Calculated properties

monoclinic Ca1 Cr1 Mo1 O6 (Cm) by MACE-MPA-0 (machine-learned potential) → volume 16 Å³/atom
LaSO (Cmce), -3.6% biaxial strain in the (010) plane by PBEsol+D3(BJ) → volume 18 Å³/atom; vs lab value: unstrained LaSO (Cmce): volume = 19.43 Å³/atom (diffraction)